Calculated properties

When LaRh [#225] is calculated with r²SCAN, the formation energy is -0.6 eV per atom. In experiments on LaRh (Cmcm), the formation enthalpy is -113 kJ/mol (298 K, high temperature calorimetry).
We ran HSE on germanane (germanium monohydride) [#164] and found that its computed lowest direct bandgap is 1.75 eV.
We ran r²SCAN on Zr2CoSi2 [C2/m] and found that its volume is 16 Å³/atom.
When Al8BaSrTe14 [#6] is calculated with r²SCAN+rVV10, the volume is 34 Å³/atom.
When As5CuHgSi3 [#1] is calculated with r²SCAN, the magnetic moment per atom is 0.0 μ_B/atom.
We ran r²SCAN on B2C4Lu [#6] and found that its magnetic moment per atom is 0.0 μ_B/atom.
When Co2O6Te [#14] is calculated with r²SCAN+U+rVV10, the volume is 11 Å³/atom.
We ran r²SCAN on AlGeHSr [#156] and found that its density ρ is 4.02 g/cm3, its decomposition energy ΔE_d (compound minus competing phases) is -60 meV/atom and its atomisation energy per atom is 3.51 eV per atom.
We ran HSE on MgPtF6 [R-3] and found that its magnetic moment per atom is 0.0 μ_B/atom.
When Cu2N4PTa [#82] is calculated with r²SCAN+rVV10, the magnetic moment per atom is 0.0 μ_B/atom.
We ran HSE on BiKMg [#129] and found that its computed lowest direct bandgap is 0.98 eV, its density ρ is 4.47 g/cm3 and its decomposition energy ΔE_d (compound minus competing phases) is -144 meV/atom. Measurements on it find a band gap of 0.02 eV (single crystal, 5.2 K, scanning tunnelling spectroscopy).
When MnO2Zn [#8] is calculated with r²SCAN+U, the density ρ is 5.03 g/cm3 and the decomposition energy ΔE_d (compound minus competing phases) is 14 meV/atom.
We ran r²SCAN+U on CrNaO5S [#15] and found that its site magnetic moment (max.) is 2.20 μ_B, its μ_0M is 0.00 T and its energy change from FM to the most stable non-FM ordering is -65 meV per magnetic atom.
We ran r²SCAN+rVV10 on (H3O)AlF4 [P21] and found that its formation energy is -2.5 eV per atom.
When Ho5Tl3 [#15] is calculated with r²SCAN, the volume is 28 Å³/atom.
When Na6NbSe8Ta [#6] is calculated with HSE, the volume is 33 Å³/atom.